Sc₂MoO₆ [I-42m] by hybrid DFT (HSE06) → formation energy from the elements -2.9 eV atom⁻¹
chalcopyrite copper indium diselenide by DFT (LDA) (remark: doubtful: it includes the strain energy of another functional's geometry) → formation energy from the elements -0.4 eV atom⁻¹; vs measured: formation enthalpy -200 kJ/mol
Mg2HgBeTe4 [P3m1] by WC → formation energy from the elements -0.5 eV atom⁻¹
ZnCoSe₂ [P-4m2] by hybrid DFT (HSE06) (remark: not the ground state; doubtful: it includes the strain energy of another functional's geometry) → formation energy from the elements -0.6 eV atom⁻¹
ordered HfSe₀.₇₅S₀.₂₅ [C2] by PET-OMat-S (machine-learned potential) → formation energy from the elements -1.2 eV atom⁻¹
ordered In₀.₄Ga₀.₄Al₀.₂Sb [C222₁] by DFT (r2SCAN) → formation energy from the elements -0.2 eV atom⁻¹
Nb₄ZrC₄ [I4/m] by PET-MAD-S 1.6 (machine-learned potential) → formation energy from the elements -0.8 eV atom⁻¹
hexagonal gallium(III) sulfide by hybrid DFT (HSE06) → formation energy from the elements -0.8 eV atom⁻¹; vs measured: Ga2S3 (Cc): formation enthalpy -516 kJ/mol (298 K, thermochemical tables)
IrSn [P21/c] by r2SCAN+D3(BJ) (remark: doubtful: it includes the strain energy of another functional's geometry) → formation energy from the elements -0.1 eV atom⁻¹
ordered Ti₀.₂₅Zr₀.₇₅S₀.₂₅Se₁.₇₅ [P3m1] by r2SCAN+D3(BJ) → formation energy from the elements -1.5 eV atom⁻¹
CaPbTe₂ [P4/mmm] by hybrid DFT (HSE06) → formation energy from the elements -1.1 eV atom⁻¹
TiNb6Ge [Amm2] by DFT-PBEsol → formation energy from the elements -0.1 eV atom⁻¹
Ba₄N₄ClF [C2] by DFT-PBEsol → formation energy from the elements -1.5 eV atom⁻¹
ordered Sr₀.₅Ca₀.₅Y₂O₄ [F-43m] by DFT (LDA) → formation energy from the elements -3.7 eV atom⁻¹
Ir3Si [Fm-3m] by SCAN+rVV10 → formation energy from the elements 0.3 eV atom⁻¹; vs measured: Ir3Si (I4/mcm): formation enthalpy -36.7 kcal/mol, or -0.398 eV/atom (298 K)
RbBiSTe [R3m] by SevenNet-0 (machine-learned potential) → formation energy from the elements -0.7 eV atom⁻¹